Simulation summary

According to HSE06, BCa<sub>2</sub>HN<sub>2</sub> (R-3m) has a theoretical E<sub>g</sub> (direct) of 4.230 eV.

At the PBEsol level, BaBiCaSi (Pmmm) shows an E<sub>form</sub> of -0.42 eV atom⁻¹.

According to r2SCAN+rVV10, CoSiTa (Cmcm) has a mean atomic volume of 13.0 Å^3/atom.

According to SevenNet-0 (machine-learned potential), NaO<sub>4</sub>RbSe (I-4) has a lowest Γ-point phonon frequency excluding acoustic modes (imaginary reported as negative) of 42.92 cm-1.

According to HSE06, AlN (Fm-3m) (+2.4% biaxial strain in the (001) plane, other dimensions held) has a theoretical E<sub>g</sub> (direct) of 6.491 eV. When AlN (F-43m) is measured, the smallest direct gap is 5.93 eV (film, spectroscopic ellipsometry).

At the r2SCAN level, NbO<sub>5</sub>V (Ama2) (+3.6% (001) biaxial strain) shows an energy relative to the unstrained structure of 8.963 meV per atom and an average in-plane normal stress (+ tensile, − compressive) of 2.057 GPa.

According to AM05, B<sub>4</sub>HfTa (P6/mmm) has a DOS near E<sub>F</sub> (about ±0.2 eV) of 0.212 states/eV per atom.

According to SCAN, Al<sub>2</sub>Cu<sub>2</sub>PtRhTi<sub>2</sub> (P-4m2) has an E<sub>form</sub> of -0.86 eV atom⁻¹.